1. PrMnO4 [P21/c, no. 14]: r2SCAN mean atomic volume 13 Å³/atom
2. Sc2Ir5BeB2 [P4/mbm, no. 127]: r2SCAN mean atomic volume 13 Å³/atom
3. beta-iron monoselenide [P4/nmm, no. 129]: r2SCAN+rVV10 mean atomic volume 21 Å³/atom; vs measured: volume = 19.65 Å³/atom (293 K, diffraction)
4. Ag8Al7IrO16 [P-3m1, no. 164]: r2SCAN mean atomic volume 11 Å³/atom
5. CaLaNi2Pb2 [P-3m1, no. 164]: r2SCAN mean atomic volume 23 Å³/atom
6. La23CoAl72 [P-6m2], no spin: r2SCAN mean atomic volume 22 Å³/atom
7. Zr5GeSb3 [P63/mcm, no. 193]: r2SCAN mean atomic volume 21 Å³/atom
8. Dy4GeSe3 [I4/mmm]: r2SCAN mean atomic volume 24 Å³/atom
9. VRh [Cmmm, no. 65]: r2SCAN mean atomic volume 13 Å³/atom; vs measured: VRh (P4/mmm): volume = 13.58 Å³/atom (diffraction)
10. TlSrVO4 [P212121, no. 19]: r2SCAN mean atomic volume 16 Å³/atom; vs measured: volume = 15.83 Å³/atom (diffraction)
11. CuTaTeO6 [C2/m, no. 12], ISPIN = 1: HSE06 mean atomic volume 13 Å³/atom
12. BaSr23Ni24O72 [Cm]: r2SCAN+U mean atomic volume 12 Å³/atom
13. Rb3Tl3Bi2 [Cmcm, no. 63]: r2SCAN+rVV10 mean atomic volume 40 Å³/atom
14. TmAgTe2 [P-421m]: r2SCAN mean atomic volume 29 Å³/atom
15. Hf3SnC [Cmcm, no. 63]: r2SCAN+rVV10 mean atomic volume 18 Å³/atom
16. Sc5Rh2Ga4 [Pbam, no. 55]: r2SCAN mean atomic volume 18 Å³/atom